compound; symmetry; system; method; calculated least direct gap [eV]; measured
CaIrO3; Cmcm; -; B3LYP; 1.76; -
scheelite-type CaMoO4; I41/a; on the r2SCAN structure; r2SCAN0; 5.94; band gap = 3.79 eV (tetragonal scheelite, powder, UV-vis diffuse reflectance)